Calculated properties

We ran PBE+U on Gd4HfSb9 [P4/n] and found that its formation energy is -0.62 eV/atom.

We ran DFT-PBE on SbGa2PAs2 [Imm2] and found that its formation energy is -0.03 eV/atom.

We ran DFT-r2SCAN on CoSi [Fm-3m] (remark: doubtful: it includes the strain energy of another functional's geometry) and found that its formation energy is 0.32 eV/atom. Experimentally, CoSi (P213) has a formation enthalpy of -100.4 kJ/mol, or -0.5203 eV/atom (298 K).

We ran PW91 on ordered In0.5Ga0.5AlO3 [R3, no. 146] (remark: doubtful: it includes the strain energy of another functional's geometry) and found that its formation energy is -2.34 eV/atom.

When Ge2ZnO3 [C2/m, no. 12] is calculated with rev-vdW-DF2 (remark: doubtful: it includes the strain energy of another functional's geometry), the formation energy is -1.27 eV/atom.

We ran DFT-r2SCAN on tungsten(IV) sulfide (WS2) [P42/mnm, no. 136] and found that its formation energy is -0.47 eV/atom. Measurements on WS2 (P63/mmc) find a formation enthalpy of -259.4 kJ/mol (thermochemical tables).

When double perovskite Ba2CuWO6 is calculated with DFT-PBE (remark: doubtful: it includes the strain energy of another functional's geometry), the formation energy is -2.39 eV/atom.

When LiBiO3 [R-3c] is calculated with DFT-PBE, the formation energy is -1.18 eV/atom.

When α-iron disilicide is calculated with DFT-PBE, the formation energy is -0.39 eV/atom. In the lab, it shows a formation enthalpy of -0.269 eV/atom (tetragonal).

We ran DFT-PBE on In3BP4 [R3m] (remark: doubtful: it includes the strain energy of another functional's geometry) and found that its formation energy is 0.03 eV/atom.

We ran PBE+U on CrNbO4 [I41md] and found that its formation energy is -2.75 eV/atom.

When CdHgZnTe3 [Cm, no. 8] (Cm-ordered, unlike-pair fraction 57%) is calculated with PET-OMat-S (machine-learned potential), the formation energy is -0.36 eV/atom.

When VSbO2Se2 [Cmmm, no. 65] is calculated with DFT-PBEsol, the formation energy is -0.99 eV/atom.

We ran PET-OMat-S (machine-learned potential) on ordered Al0.5In0.5N [Pm, no. 6] and found that its formation energy is -0.34 eV/atom.

When BiP3Se2Te4 [Imm2, no. 44] is calculated with SCAN (remark: doubtful: it includes the strain energy of another functional's geometry), the formation energy is 0.24 eV/atom.

We ran DFT-PBE on TiRuO4 [P21/c, no. 14] and found that its formation energy is -1.79 eV/atom.

When ordered Sn0.5Si0.5O2 [P2, no. 3] is calculated with DFT-PBE, the formation energy is -2.06 eV/atom.

We ran DFT-PBE on Ba2Co4Ge5 [Cmcm, no. 63] and found that its formation energy is -0.39 eV/atom.

We ran BLYP on CoCu [P63/mmc, no. 194] and found that its formation energy is 0.14 eV/atom.

We ran DFT-PBE on VMoN2 [P-3m1] (remark: doubtful: it includes the strain energy of another functional's geometry) and found that its formation energy is -0.75 eV/atom.

When M'-type yttrium orthotantalate is calculated with SCAN (remark: doubtful: it includes the strain energy of another functional's geometry), the formation energy is -3.62 eV/atom. When it is measured, the formation enthalpy is -3.571 eV/atom (M' monoclinic, powder, 298 K, oxide melt solution calorimetry with literature oxide enthalpies).

When ordered Ga2S1.5Se1.5 [P2/m, no. 10] is calculated with PET-OMat-S (machine-learned potential) (remark: doubtful: it includes the strain energy of another functional's geometry), the formation energy is -0.45 eV/atom.

When BaSnZr2O6 [P4/mmm, no. 123] is calculated with DFT (LDA), the formation energy is -3.25 eV/atom.

When Tl2ZnBr4 [P21] is calculated with DFT-PBE, the formation energy is -0.99 eV/atom.